r2SCAN run on LaMnRuP₂ [I4̄m2] finished: theoretical band gap = 0.00 eV
r2SCAN run on HfNbMn₂ [I4/mmm] finished: theoretical band gap = 0.00 eV
HSE06 run on Lu(SeO3)F [P21/c] finished: theoretical band gap = 5.86 eV
r2SCAN+rVV10 run on K₂TlS₂ [Cmc2₁] finished: theoretical band gap = 0.00 eV
HSE06 run on Tm₆SbO₁₂ [R3̄] (remark: 4f levels left out) finished: theoretical band gap = 0.00 eV
HSE06 run on Ba2BiSbTe5 [Cmc21] finished: theoretical band gap = 0.00 eV
r2SCAN run on Ba₄GdPd₃O₁₂ [C2/m] finished: theoretical band gap = 0.00 eV
r2SCAN run on Sc6Rh5Ga [Immm] finished: theoretical band gap = 0.00 eV
HSE06 run on Fr₃CuF₆ [P1̄] finished: theoretical band gap = 4.13 eV
r2SCAN+rVV10 run on PtTe [P4₂/mmc] finished: theoretical band gap = 0.00 eV [observed: PtTe (R-3m): band gap = 0 eV (a metal, no gap)]
HSE06 run on V₂S₃ [C2/c] finished: theoretical band gap = 0.00 eV
HSE06 run on Rb₂CoAgH₆ [P3̄m1] finished: theoretical band gap = 3.56 eV
HSE06 run on orthorhombic KClO₄ finished: theoretical band gap = 8.00 eV [observed: band gap = 6.0 eV (approximate value)]
HSE06 run on Cs₈CmO₆ [P1̄] finished: theoretical band gap = 1.83 eV
r2SCAN run on SbP₃O₉ [C222₁] finished: theoretical band gap = 5.22 eV
HSE06 run on Cu₂HgSiSe₂S₂ [Fmm2] finished: theoretical band gap = 1.32 eV
r2SCAN run on SrLu₂F₈ [C2/m] finished: theoretical band gap = 7.46 eV
HSE06 run on Ca₃PBr₃ [P2₁/m] finished: theoretical band gap = 2.59 eV
HSE06 run on NiPdPt₂ [R3m] finished: theoretical band gap = 0.00 eV
r2SCAN+rVV10 run on SnP₂Se₃S₃ [R3] finished: theoretical band gap = 1.02 eV
HSE06 run on Co₂PuBr₈ [C2/m] finished: theoretical band gap = 1.13 eV
HSE06 run on RbAuZrTe₃ [P2₁/m] finished: theoretical band gap = 0.47 eV
HSE06 run on Bi₂ScO₄Cl [P4/mmm] finished: theoretical band gap = 2.66 eV
HSE06 run on Sr₆RhRu₂O₁₂ [C2/m] finished: theoretical band gap = 0.77 eV
r2SCAN+U run on SmCo(SeO₃)₂Cl [P1̄] (remark: 4f levels left out) finished: theoretical band gap = 3.51 eV
HSE06 run on PdF2 [Pbca] finished: theoretical band gap = 2.72 eV
r2SCAN+rVV10 run on Tl₂UGeTe₄ [P2/m] finished: theoretical band gap = 0.39 eV
r2SCAN+rVV10 run on Rb₂Sc₂PaS₆ [C2/m] finished: theoretical band gap = 0.30 eV
GW (G0W0@HSE06) run on CdSe [Fm3̄m] finished: theoretical band gap = 0.59 eV [observed: CdSe (α, P63mc): band gap = 1.74 eV (298 K)]
HSE06 run on Rb2Mg3SiAs4 [C222] finished: theoretical band gap = 1.69 eV
r2SCAN run on PdAu₁₄Sb [Amm2] finished: theoretical band gap = 0.00 eV
HSE06 run on Ag₂HgSiSeS₃ [Cm] finished: theoretical band gap = 1.34 eV